DFT results

Compound & Symmetry & System & observed & Functional & Result \\
\hline
wittichenite-type Cu3S3Sb & - & - & - & an optimally tuned hybrid (PBE-based) & optimally tuned short-range exact-exchange fraction 25.5 %; spread of the Wannier function used for tuning 0.80 Å² \\
Cd3(TeO3)2Cl2 & C2/m & - & - & r2SCAN, of the electrons alone, at long wavelengths & birefringence 0.120; index of refraction (n) 1.936 \\
calcium magnesium dioxide & Pmmn, No. 59 & - & - & Boltzmann equation in r2SCAN & r2SCAN BTE coherent share of κ_lat at 300 K 8.94 %; lattice thermal conductivity anisotropy ratio κ_max/κ_min at 300 K (BTE, r2SCAN) 1.42; r2SCAN BTE phonon thermal conductivity κ_ph in the direction of poorest heat conduction at 300 K 5.44 W m⁻¹ K⁻¹; r2SCAN Boltzmann-equation mean phonon linewidth relative to frequency at 300 K 5.52 %; κ_l,avg at T = 300 K (r²SCAN) 6.28 W m⁻¹ K⁻¹ \\
AsHoPt & P6_3/mmc, No. 194 & - & - & rev-vdW-DF2 & ΔE_f -1.23 eV atom⁻¹ \\
orthorhombic La2O5Ti & - & - & volume = 15.47 Å³/atom (diffraction) & self-consistent phonons (a learned potential corrected by r2SCAN, on DFT's structure as the potential relaxed it when warm) & vibrational contribution to the free energy at 300 K by SCPH with an interatomic potential corrected to the r2SCAN level 27.4 meV per atom; volume at 300 K from SCPH with an r2SCAN-corrected machine-learned potential 15.63 Å³ per atom; SCPH anharmonicity parameter σ at T = 300 K with an interatomic potential corrected to the r2SCAN level 0.235 \\
Li4Mn3O8 & R-3m, No. 166 & temperature: 300, mass of: Li, mass: 1.5 & - & Boltzmann equation in r2SCAN+U, with Li's mass set to 1.5 & mean relative phonon linewidth at 300 K (BTE, r2SCAN+U, one element's mass changed) 1.34 %; relative coherence contribution to the lattice thermal conductivity at 300 K (BTE, r2SCAN+U, mass of one element modified) 1.68 %; τ_4ph⁻¹/τ_tot⁻¹ of heat-carrying modes (300 K, BTE, r²SCAN+U, modified mass for one element) 3.3 %; phonon mean free path at 50% cumulative lattice thermal conductivity at 300 K (BTE, r2SCAN+U, one element's mass changed) 59.0 nm \\
(11-26) rhombohedral trinickel carbide surface & - & non-spin-polarized & - & DFT (PBEsol) & E_vac − E_F 4.94 eV \\
AlLu3O6 & R-3, No. 148 & - & - & DFT (r2SCAN) & splitting between the lowest and next conduction bands at the conduction band minimum 0.57 eV; minimum energy spacing between the highest and second-highest valence bands near the band edge 0.03 eV; minimum eigenvalue of the hole effective-mass tensor 2.44 m₀; maximum eigenvalue of the hole effective-mass tensor 3.37 m₀; splitting between the spin-up and spin-down valence band maxima 0.00 eV; energy separation between the highest and second-highest valence bands at the VBM k-point 0.30 eV \\
lithium gallium disulfide & Pna2_1, No. 33 & - & - & DFT (r2SCAN) & phonon thermal conductivity κ_ph in the direction where it is highest, from the Boltzmann equation with r2SCAN at 300 K 13.49 W m⁻¹ K⁻¹ \\
trizinc dinitride & Ia-3, No. 206 & - & - & hybrid DFT (HSE06) & smallest vertical energy difference, up to 5 eV, between the electron band and the next band near the conduction band edge in HSE06 2.26 eV \\
Cu2Si2Th & I4/mmm, No. 139 & - & - & DFT (r2SCAN) & net spin moment 0.00 Bohr magnetons per atom \\
CdBeS2 & Pna21 & gap: HSE06, wavelength: 589, thickness: 500 & - & r2SCAN with independent particles and HSE06's gap, at long wavelengths & independent-particle refractive index in the long-wavelength limit 2.29; independent-particle birefringence Δn in the long-wavelength limit 0.048 \\
LiInSiO4 & Pnma & - & - & hybrid DFT (HSE06) & theoretical E_g 5.10 eV \\
Lu2GeO5 & C2/c & - & - & hybrid DFT (HSE06) & theoretical E_g 5.55 eV \\
KMgP & P4/nmm, No. 129 & temperature: 300, carriers: electrons, doping: 19 & - & DFT (r2SCAN) & effective PO phonon energy ħω_PO 32 meV; longitudinal modulus M passed to AMSET 63 GPa \\
InSbTe4 & P-1, No. 2 & - & - & HSE06+D3 & net spin moment 0.00 Bohr magnetons per atom \\